DFT results

Calculations on La3Al15Zr5O37 [Cc] with r2SCAN (remark: doubtful: the cell isn't fully relaxed) yield a volume of 11.1 Å³ per atom.

Calculations on ordered Mg$_{0.875}$Zn$_{0.125}$ [P$\bar{6}$m2, no. 187] (uniaxial [1$\bar{1}$00] strain of -0.5%) with BEEF-vdW yield a volume of 21.7 Å³ per atom.

With r2SCAN, we obtain for Cu$_{12}$InSn$_2$ [I4/m, no. 87] a volume of 13.5 Å³ per atom.

Calculations on C$_6$H$_6$Se$_6$ [P2$_1$/c, no. 14] with r2SCAN+D3(BJ) yield a volume of 15.2 Å³ per atom.

With r2SCAN, we obtain for WPt$_4$ [I4/m, no. 87] (+2.4% (110) biaxial strain) a volume of 15.6 Å³ per atom.

Calculations on InAl4BAs6 [P3m1] with PET-MAD-S 1.6 (machine-learned potential) yield a volume of 22.3 Å³ per atom.

Calculations on lithium indate [R$\bar{3}$m, no. 166] with optPBE-vdW yield a volume of 14.0 Å³ per atom.

Experimentally, unstrained GaTe (C2/m) has a volume of 29.94 Å³/atom (diffraction). With r2SCAN, we obtain for NaCl-type gallium monotelluride (uniaxial [001] strain of +1.5%) a volume of 25.3 Å³ per atom.

Calculations on Zr$_6$SiP$_2$ [P$\bar{6}$2m, no. 189] with r2SCAN yield a volume of 19.1 Å³ per atom.

Calculations on YGe$_3$ [Cmcm, no. 63] (-1% (100) biaxial strain) with r2SCAN yield a volume of 20.4 Å³ per atom.

Calculations on La2CdZnBi2O2 [P-4m2] with PBEsol yield a volume of 22.3 Å³ per atom.

With MACE-MPA-0 (machine-learned potential), we obtain for Mo3Pt4Co [Cmm2] a volume of 15.0 Å³ per atom.

Calculations on Si$_2$CN$_4$ [Aea2, no. 41] (-3% (010) biaxial strain) with HSE06 yield a volume of 12.6 Å³ per atom.

With PBEsol, we obtain for La$_2$BiAsO$_4$Te$_2$ [Amm2, no. 38] a volume of 19.7 Å³ per atom.

When CaPb3 (Pm-3m) is measured, the volume is 29.25 Å³/atom (diffraction). With PET-OMat-S (machine-learned potential), we obtain for CaPb3 [Pm-3m] a volume of 30.6 Å³ per atom.

With PBEsol, we obtain for Ti$_3$Ru$_3$IrPt$_2$Sn$_3$ [Imm2, no. 44] (uniaxial [100] strain of +0.75%) a volume of 15.6 Å³ per atom.

Calculations on TaNi5 [P-62m] with PBEsol yield a volume of 11.4 Å³ per atom.

Calculations on Zn6STeSe4 [C2/m] with PET-MAD-S 1.6 (machine-learned potential) yield a volume of 19.2 Å³ per atom.

With PET-OMAD-S (machine-learned potential), we obtain for AuAg2In4 [C2/m] a volume of 21.8 Å³ per atom.

When PbTe (Fm-3m) is measured, the volume is 33.90 Å³/atom (diffraction). Calculations on PbTe [P63/mmc] with LDA yield a volume of 39.9 Å³ per atom.

Calculations on ZrTaCoSi2 [I-4m2] with r2SCAN yield a volume of 15.9 Å³ per atom.

With r2SCAN, we obtain for Sc4AuAg2Cd [R-3m] (+1% uniaxial strain along [0001]) a volume of 20.3 Å³ per atom.

With PET-OMat-S (machine-learned potential), we obtain for Cs$_4$Li$_3$AgTi$_2$Te$_8$ [C2, no. 5] (+1% (001) biaxial strain) a volume of 38.3 Å³ per atom.

Calculations on CaAu$_2$Se$_2$ [P$\bar{3}$m1, no. 164] with PET-OMAD-S (machine-learned potential) yield a volume of 23.6 Å³ per atom.